Simulation summary

At the DFT-HSE06 level, LiRh$_{2}$Sn (Fm$\bar{3}$m, cubic) shows a frequency of the lowest Γ-point optical mode (negative values denote imaginary frequencies) of 193.4 cm-1.
At the r2SCAN+D3(BJ) level, 3R-molybdenum diselenide (R3m, rhombohedral) (-2.4% uniaxial deformation along [0001]) shows a strain energy of 2.197 meV/atom and a longitudinal stress in uniaxial tension (+) or compression (−) of -1.338 GPa.
According to DFT-r2SCAN, Mo$_{6}$RhAl (Pm$\bar{3}$, cubic) has a λ$_{ep}$ of 0.864 and a conduction-electron mean free path at 300 K of 1.803 nm.
At the DFT-HSE06 level, Na$_{3}$Sr$_{3}$AsSb$_{2}$ (P$\bar{6}$2m, hexagonal) shows an enthalpy of formation of -0.96 eV/atom.
According to DFT (LDA), NbVPd2 (P4/mmm) (remark: doubtful) has an average electron speed at the Fermi level of 3.907 10⁵ m/s.
According to SevenNet-0+D3(BJ) (machine-learned potential), yttrium niobate (F$\bar{4}$3m, cubic) has an enthalpy of formation of -2.79 eV/atom.
At the WC level, WRh$_{3}$ (I4/mmm, tetragonal) (pressurized to 5 GPa) shows an average volume per atom of 13.9 Å^3/atom. In experiments on WRh3 (P63/mmc) at ambient pressure, the volume is 14.00 Å³/atom (diffraction).
At the RS-DDH level, MgGa$_{2}$GeN$_{4}$ (I$\bar{4}$2m, tetragonal) shows a theoretical bandgap energy of 3.73 eV.